Calculated properties

Calculations on TiMoC2 [R-3m] (on the lattice of VMoC2) with GGA-PBEsol yield a calculated band gap of 0.00 eV. Calculations on orthorhombic CsCu<sub>2</sub>Br<sub>3</sub> [Cmcm] with HSE03 yield a calculated band gap of 3.19 eV. When it is measured, the optical gap is 3.89 eV (powder, photoluminescence excitation peak at room temperature). Calculations on a sheet of GaTe (+1.6% biaxial strain in its plane) with HSE yield a calculated band gap of 1.91 eV. Calculations on Ga3AlN4 [Cm] with HSE06@PBE yield a calculated band gap of 3.94 eV. When Ga3AlN4 (alloy, P63mc) is measured, the band gap is 3.95 eV (film, 106 nm, 300 K, spectroscopic ellipsometry). Calculations on orthorhombic K<sub>3</sub>RbSeTe<sub>4</sub> [Imm2] (-1.5% biaxial strain parallel to (001)) with HSE yield a calculated band gap of 1.15 eV. Calculations on trigonal ordered GaTe<sub>0.25</sub>Se<sub>0.25</sub>S<sub>0.5</sub> [P3m1] with PBE+D3(BJ) yield a calculated band gap of 0.23 eV. With GW (G0W0@PBE), we obtain for nantokite (copper monochloride) a calculated band gap of 1.20 eV. In the lab, it shows a band gap of 3.39 eV (2 K). With r²SCAN, we obtain for tetragonal AgIn [P4/mmm] (starting from the P4/mmm structure) a calculated band gap of 0.00 eV. With LAK, we obtain for trigonal TaVCrC [P-3m1] (at 12 gigapascals) a calculated band gap of 0.00 eV. Calculations on SnSi2Ge3 [Imm2] with HSE06@PBE yield a calculated band gap of 0.82 eV. Calculations on a 2D slab of SnSSe with HSE06@PBE yield a calculated band gap of 1.49 eV. With HSE, we obtain for trigonal ordered In<sub>0.5</sub>Ga<sub>0.5</sub>N [P3m1] a calculated band gap of 1.44 eV. As measured, In0.5Ga0.5N (alloy, wurtzite, P63mc) has a band gap of 1.75 eV (film, 295 K, optical absorption). Calculations on rhombohedral ordered InP<sub>0.25</sub>As<sub>0.25</sub>Sb<sub>0.5</sub> [R3m] (+4.5% [1-100]/[0001] shear strain) with GGA-PBEsol yield a calculated band gap of 0.00 eV. Calculations on monoclinic ordered Sn<sub>0.5</sub>Ge<sub>0.5</sub>S<sub>2</sub> [P2/m] with PBE0@PBE yield a calculated band gap of 2.22 eV. Calculations on trigonal TiAsCl [P3m1] (-1% biaxial strain parallel to (0001)) with PBEsol0 yield a calculated band gap of 1.67 eV. With PBE0@PBE, we obtain for monoclinic ordered GeS<sub>0.5</sub>Te<sub>0.5</sub> [Cm] a calculated band gap of 1.19 eV. With vdW-DF-C09, we obtain for trigonal ordered W<sub>0.5</sub>Mo<sub>0.5</sub>SSe [P3m1] (+1.5% biaxial (0001) strain at constant perpendicular cell length) a calculated band gap of 0.59 eV. Measurements on W0.5Mo0.5SSe (alloy, P63/mmc) find an optical gap of 1.74 eV (nanostructure, UV-Vis absorbance). Calculations on monoclinic ordered Li<sub>2</sub>Si<sub>0.5</sub>Ge<sub>0.5</sub>O<sub>3</sub> [Cm] (under uniaxial strain of +2.4% in the [001] direction, other dimensions fixed) with PBE+D3(BJ) yield a calculated band gap of 4.23 eV. Calculations on tetragonal elemental bismuth [P4/nmm] (at 2 gigapascals) with GGA-PBEsol yield a calculated band gap of 0.00 eV. Experimentally, Bi (phase not stated) has a band gap of 0.8 eV (monolayer, planar honeycomb bonded to SiC(0001), topologically nontrivial gap). Calculations on orthorhombic aluminum orthoniobate [Cmmm] (uniaxial strain ε = +1% along [001]) with DFT-LDA yield a calculated band gap of 1.44 eV. Calculations on monoclinic Si<sub>3</sub>CGe<sub>2</sub> [Cm] (-1% biaxial strain parallel to (010)) with GGA-PBEsol yield a calculated band gap of 0.00 eV. Calculations on monoclinic CuSn<sub>4</sub>AuBi<sub>4</sub> [C2] (+1.6% biaxial strain parallel to (001)) with PBE+D3(BJ) yield a calculated band gap of 0.00 eV. With HSE06@PBE, we obtain for tetragonal K<sub>3</sub>NbO<sub>8</sub> [I-42m] a calculated band gap of 5.12 eV. Calculations on MgSn3O4 [Cm] (+2.4% uniaxial strain along [001]) with PBE0@PBE yield a calculated band gap of 2.58 eV. With GGA-PBE, we obtain for hexagonal Ta<sub>2</sub>NbC<sub>3</sub> [P-6m2] a calculated band gap of 0.00 eV. Calculations on tetragonal ordered Ga<sub>0.2</sub>Al<sub>0.8</sub>As [I-4] (using the GaAl<sub>4</sub>P<sub>5</sub> cell parameters) with AM05 yield a calculated band gap of 1.33 eV. Calculations on orthorhombic Pb<sub>3</sub>TiZr<sub>2</sub>O<sub>9</sub> [Cmmm] (at 12 gigapascals) with r2SCAN+rVV10 yield a calculated band gap of 2.96 eV. Calculations on monoclinic GeSi<sub>2</sub>O<sub>6</sub> [C2] (uniaxial strain ε = +1% along [010]) with DFT-LDA yield a calculated band gap of 5.19 eV. With PBE0, we obtain for tetragonal ordered In<sub>0.5</sub>Al<sub>0.5</sub>Sb [P-4m2] a calculated band gap of 1.94 eV. Calculations on orthorhombic Mg<sub>3</sub>PAs [Cmme] (-1% biaxial strain parallel to (100)) with GGA-PBE yield a calculated band gap of 0.60 eV. With r²SCAN, we obtain for trigonal Ag<sub>2</sub>CuIn [P3m1] (at 5 gigapascals) a calculated band gap of 0.00 eV. Calculations on orthorhombic MgScYO<sub>4</sub> [Aem2] (at 6 gigapascals) with HSE yield a calculated band gap of 5.33 eV.